formula & space group & case & method & atomic volume [Å^3/atom] & lab value \\
\hline
AcSeBr & P4/nmm & - & GGA-PBEsol & 33 & - \\
Ag2ZrP2 & P-3m1 & - & OFR2 & 18 & - \\
niobium & Fd-3m & - & AM05 & 18 & Nb (Im-3m): volume 17.98 Å³/atom (diffraction) \\
Rb2TeO4 & I4/mmm & - & r²SCAN & 16 & - \\
Zn3AgRh2 & P4/mmm & - & HSE & 14 & - \\
SnGe & C2/m & - & GGA-PBEsol & 23 & - \\
Sr2Cu2GeSi & P4mm & - & LDA & 21 & - \\
ordered ZnS0.5Se0.5 & P3m1 & (0001) biaxial strain, ε = +0.5% & Stillinger-Weber (force field) & 22 & - \\
HfSn2SiO8 & C2/m & - & PET-MAD-S 1.6 (machine-learned potential) & 11 & - \\
zincblende zinc sulfide & - & (110) biaxial strain, ε = -2% & LDA+U & 17 & unstrained ZnS (F-43m): volume 19.09 Å³/atom (diffraction) \\
cadmium thiogallate (CdGa2S4) & - & - & GGA-PBEsol & 22 & volume 22.37 Å³/atom (diffraction) \\
orthorhombic barium disilicide & - & uniaxial strain ε = -2% along [010] & r²SCAN & 29 & unstrained BaSi2 (Pnma): volume 29.03 Å³/atom (diffraction) \\
alpha-NaFeO2-type HfSrN2 & - & (0001) biaxial strain, ε = -2% & LDA & 13 & - \\
Na4OBr2 & I4/mmm & - & GGA-PBEsol & 21 & volume 21.77 Å³/atom (diffraction) \\
Ga2Si2O7 & Fd-3m & - & r²SCAN & 9 & - \\
TiHfN2O & I4mm & - & GGA-PBEsol & 16 & - \\
B19 PtTi & Pmma & - & PET-OMat-S (machine-learned potential) & 16 & PtTi (Pm-3m): volume 16.26 Å³/atom (diffraction) \\
TiNbHfN3 & P312 & - & PET-OMat-S (machine-learned potential) & 11 & - \\
Ti4AsN2S & P-6m2 & - & optB88-vdW & 13 & - \\
AgNi4Zr & F-43m & (001) biaxial strain, ε = -1.2% & EAM (force field) & 13 & - \\
ordered Sn0.3Si0.7 & I-4m2 & under 1.5 GPa & MS0 & 23 & - \\
modified-fluorite ruthenium dioxide & - & - & r²SCAN & 9 & RuO2 (P42/mnm): volume 10.45 Å³/atom (diffraction) \\
MgZnO2 & Cmmm & +0.5% biaxial strain in the (001) plane & PBEsol+D3(BJ)+U & 12 & - \\
ordered Sn0.5Si0.5O2 & Pmmm & - & r²SCAN & 10 & - \\
ordered AlP0.5As0.25Sb0.25 & R3m & under 4 GPa & GGA-PBEsol & 22 & - \\
RuTi2 & I4/mmm & - & vdW-DF-cx & 15 & - \\
AlV2 & Cmcm & - & r²SCAN & 14 & - \\
MgRbSbCl6 & P312 & - & r2SCAN-L & 31 & - \\
In2H2O2SeS & Pm & - & GGA-PBEsol & 16 & - \\
CdN6 & C2 & uniaxial strain ε = -2.4% along [100] & GGA-PBEsol & 14 & - \\
Ga2CuAuO4 & P-6m2 & - & GGA-PBEsol & 11 & - \\
Zn2BeMgS4 & P3m1 & - & MS1 & 19 & - \\